DFT results

MoW₂GeSi₅ (space group Fmm2) by DFT-LDA => unit-cell edge length a 4.524 angstrom, b-axis length 13.59 angstrom, cell parameter along the c axis 7.832 angstrom, mass per unit volume 9.333 g/cm3, average nearest-neighbor distance 2.579 angstrom, smallest first-neighbour distance of germanium 2.595 angstrom
ReHfS₂Se₂ (space group P-6m2), +2.4% (0001) biaxial strain by PBE+D3(BJ) => unit-cell edge length a 3.508 angstrom, cell parameter along the c axis 12.07 angstrom, mass per unit volume 7.574 g/cm3, average nearest-neighbor distance 2.554 angstrom, smallest first-neighbour distance of selenium 2.655 angstrom, d_max from Se to its first coordination shell 2.655 angstrom
Na₅In₃O₄ (space group Pmm2), -0.5% [010] uniaxial strain by r2SCAN meta-GGA => unit-cell edge length a 3.508 angstrom, b-axis length 7.568 angstrom, cell parameter along the c axis 8.034 angstrom, mass per unit volume 4.075 g/cm3, average nearest-neighbor distance 2.242 angstrom, smallest first-neighbour distance of indium 2.138 angstrom
1T'-TaTe2 (space group C2/m) by PBE+D3(BJ) => unit-cell edge length a 14.50 angstrom, b-axis length 3.605 angstrom, cell parameter along the c axis 9.247 angstrom, mass per unit volume 9.573 g/cm3, average nearest-neighbor distance 2.739 angstrom, ∠(a, c) of the conventional cell 110.1 °; vs measured: a = 14.76, b = 3.63, c = 9.32 Å (X-ray diffraction at room temperature, on the paper's own axes), density 9.4 g/cm³